First-principles data

1. graphite (carbon) (P6$_3$/mmc), neutral point defect $\mathrm{V_{C}}$ (site 2 of 2), calculated in a cell of 36 atoms: SCAN cell spin magnetic moment 2 Bohr magnetons, maximum spin magnetic moment on a single atom 0.259 Bohr magnetons
2. Li$_2$NbSbO$_6$ (R3), point defect $\mathrm{Ni_{Li}}$ (6-fold site), on 1 of 8 sublattice sites: PBE+U (remark: doubtful: the moment doesn't fit the electron count, so bands are partly filled on this k-mesh) cell spin magnetic moment 1.959 Bohr magnetons, maximum spin magnetic moment on a single atom 1.697 Bohr magnetons
3. PbPSe$_3$ (P2$_1$/c), point defect $\mathrm{I_{Se}}$ (site 1 of 3), on 1 of 24 sublattice sites: revTPSS cell spin magnetic moment 1 Bohr magnetons, maximum spin magnetic moment on a single atom 0.200 Bohr magnetons
4. WMo (010) surface (Cmmm), film thickness 18.0 Å: GGA-PBE avg. NN distance r$_{NN}$ 2.709 Å, separation of the film's two opposite outermost atomic planes 15.57 Å, min. internuclear distance 2.666 Å
5. α-Sn (Fd-3m), (110) surface, 4.7 Å film, hydrogen-capped: LDA excess energy per unit surface area vs. the bulk and free H$_2$ molecules 0.430 J/m²
6. ZrSnS$_2$Se$_2$ (Pm): PBE+D3(BJ) formation enthalpy -0.9 eV per atom
7. Li$_8$Cd$_4$Sn$_3$Pd (Pm$\bar{3}$m): GGA-PBEsol formation enthalpy -0.3 eV per atom
8. α-quartz GeO2 (P3221), (0001) surface, 5.7 Å film: AM05 E$_{vac}$ − E$_{VBM}$ 8.1 eV
9. InGaAsSb (11$\bar{2}$0) surface (R3m), film thickness 8.8 Å: LAK CBM depth below vacuum 3.8 eV
10. TaWMo$_2$Se$_8$ (Pmm2), neutral point defect $\mathrm{Ta_{Mo}}$ (site 2 of 2), relative to the pure elements, supercell of 24 atoms: PBE+D3(BJ) energy of formation -0.3 eV
11. PdNi (R$\bar{3}$m), point defect $\mathrm{Co_{Ni}}$, 25% Co doping: GGA-PBEsol cell length a 2.650 Å, cell parameter along the c axis 12.54 Å, avg. dopant–NN distance (12 neighbors) 2.620 Å, volume change per atom 0.108 %
12. CaAuAs (P6$_3$/mmc): r²SCAN cell length a 4.412 Å, cell parameter along the c axis 7.985 Å [experiment: a = 4.378, c = 7.939 Å (hexagonal, powder XRD)]
13. Hf3Ge2 (P4/mbm), (100) surface, 10.6 Å film: rVV10 vacuum work function 4.1 eV
14. Ag2InAlSe4 (I-4), (100) surface, 9.0 Å film: PBE+D3(BJ) E$_{vac}$ − E$_{VBM}$ 5.7 eV
15. Sn4Se5S3 (Cm), sheet, 1 layer: PBE+D3(BJ) (remark: doubtful) effective mass of electrons 0.34 m₀
16. NbMoC$_2$ (P$\bar{3}$m1): r²SCAN DOS near E$_F$ (about ±0.4 eV) 0.599 states/eV per atom
17. hafnium zirconate (HfZrO$_4$) (Pmmn): MACE-MPA-0 (machine-learned potential) formation enthalpy -3.6 eV per atom
18. Na$_3$Cl$_2$Br (110) surface (I4/mmm), film thickness 11.4 Å: r²SCAN avg. NN distance r$_{NN}$ 2.788 Å, separation of the film's two opposite outermost atomic planes 9.022 Å, min. internuclear distance 2.743 Å
19. Ga4AlP2N3 (Cm): GGA-PBE cell volume per atom 15 A^3/atom
20. rocksalt titanium(III) nitride (001) surface (Fm$\bar{3}$m), film thickness 10.5 Å: GGA-PBEsol DOS near E$_F$ (about ±0.2 eV) 0.413 states/eV per atom
21. CsCl-type muriate of potash (110) surface, film thickness 13.2 Å: PET-OMAD-S (machine-learned potential) surface formation energy 0.2 J/m² [experiment: KCl (Fm-3m): surface energy 0.11 J/m² (298 K)]
22. LaBr2Cl (Pm): GGA-PBEsol D$_{calc}$ 4.837 g/cc, avg. NN distance r$_{NN}$ 2.994 Å, cell length a 7.636 Å, unit-cell edge length b 4.401 Å, cell parameter along the c axis 7.799 Å, conventional unit cell angle β 118.9 degrees
23. Y3Sc2InN6 (P3m1), Mg substituting for Y (site 3 of 3), 1 in 9: r²SCAN cell length a 3.336 Å, cell parameter along the c axis 16.21 Å, avg. dopant–NN distance (6 neighbors) 2.367 Å, volume change per atom -1.383 %
24. Li2TaNbO6 (Amm2): MACE-MPA-0 (machine-learned potential) (remark: without LO-TO splitting) top zone-centre optical mode 821 cm^-1
25. Fe3NiB2 (Fmm2), (110) surface, 3.6 Å film: GGA-PBEsol avg. NN distance r$_{NN}$ 1.970 Å, separation of the film's two opposite outermost atomic planes 2.452 Å, min. internuclear distance 1.828 Å
26. Al$_3$PAs$_2$ (11$\bar{2}$0) surface (P3m1), film thickness 4.0 Å: HSE03 CBM depth below vacuum 3.6 eV
27. cadmium germanium diarsenide (CdGeAs$_2$), (110) thin film, about 8 Å thick, orientation given in the ordered crystal's axes, with phosphorus in place of the outermost arsenic: PBE+D3 CBM depth below vacuum 4.3 eV
28. GeSi3 (Pmma), Ga substituting for Si (site 3 of 3), 1 in 24: r²SCAN substitution energy E$_{sub}$ 0.6 eV
29. Sc3TiN4 (Pm-3m), Ga substituting for Ti, 1 in 4: GGA-PBE substitution energy E$_{sub}$ 4.2 eV
30. Ni2Ge (Pnma), (100) surface, 10.3 Å film: GGA-PBEsol calculated bandgap 0.0 eV
31. TiNbGe$_4$ (010) surface (Amm2), film thickness 5.6 Å: GGA-PBE surface formation energy 1.4 J/m²
32. marcasite-type FeSe2 (Pnnm), (010) surface, 8.7 Å film: HSEsol (remark: doubtful) CBM depth below vacuum 4.8 eV